| Compound | Space group | Case | experiment | Method | Remark | Result |
|---|---|---|---|---|---|---|
| cubic TiCo | Pm-3m, cubic | uniaxial [111] strain of -3.6%, laterally clamped | - | vdW-DF | doubtful | maximum site-projected spin moment 0.733 μB; E_strain 14.93 meV per atom |
| SrCaIrGaO6 | Cm | -2% uniaxial strain along [001] | - | DFT (PBEsol) | - | maximum site-projected spin moment 0.879 μB; E_strain 3.114 meV per atom; axial stress under uniaxial loading (tensile positive) -4.138 GPa |
| cubic U3ReO12 | Im-3m, cubic | ε_biax = +2.25% in the (110) plane, all other strains zero | - | DFT (PBEsol) | - | maximum site-projected spin moment 0.209 μB; E_strain 17.63 meV per atom; average in-plane stress (σ_xx + σ_yy)/2 (tensile > 0) 6.830 GPa |
| rhombohedral SnB2VO6 | R-3, rhombohedral | under uniaxial strain of -1.6% in the [0001] direction | - | HSE06 hybrid DFT | - | maximum site-projected spin moment 0.999 μB; E_strain 0.914 meV per atom; axial stress under uniaxial loading (tensile positive) -1.418 GPa |
| orthorhombic CoC4N2H4Br2 | Cmmm, orthorhombic | - | - | PBEsol+SOC | - | maximum site-projected spin moment 2.393 μB; maximum absolute local orbital moment 0.240 μB |
| KCoNiF6 | Imma | - | - | PBE+U | - | maximum site-projected spin moment 3.260 μB |
| monoclinic LiFeI4 | P2/m, monoclinic | AFM, alternating (100) planes | - | HSE03 | doubtful: a label or description may not fit the structure that was computed | maximum site-projected spin moment 3.883 μB |
| Sr2NiSeO6 | I4/m | on the lattice of Sr2NiTeO6 | - | r2SCAN+rVV10 | - | maximum site-projected spin moment 1.685 μB |
| β-Mn2V2O7 | C2/m | -0.8% biaxial strain in the (001) plane | unstrained Mn2V2O7 (alpha, triclinic, P-1): ordered moment 5.19 μB (single crystal, for Mn, 4 K, single-crystal neutron diffraction refinement) | HSE06 hybrid DFT | - | maximum site-projected spin moment 4.373 μB; E_strain 0.566 meV per atom; average in-plane stress (σ_xx + σ_yy)/2 (tensile > 0) -0.846 GPa |
| tetragonal RbLiCoSe2 | I-4m2, tetragonal | - | - | HSE06 hybrid DFT | not the ground state | maximum site-projected spin moment 2.549 μB |
| Li2MnSiSe4 | I-4 | - | - | r2SCANh | - | maximum site-projected spin moment 4.444 μB |
| monoclinic Ca2FeCuO4 | C2/m, monoclinic | pressurized to 4.5 GPa | - | r2SCAN meta-GGA | - | maximum site-projected spin moment 3.126 μB |
| monoclinic H4FeO2Br2 | C2/m, monoclinic | ferromagnetic alignment | - | MVS | - | maximum site-projected spin moment 3.638 μB |
| triclinic C10H14N4NiO10 | P-1, triclinic | pressurized to 2 GPa | - | HSE06 hybrid DFT | - | maximum site-projected spin moment 1.751 μB |
| stannite CuMn2InSe4 | - | uniaxial [110] strain of +1%, laterally clamped | - | vdW-DF-C09 | - | maximum site-projected spin moment 4.449 μB |
| MgVO3 | Cmcm | - | - | DFT (PBEsol) | - | maximum site-projected spin moment 0.689 μB |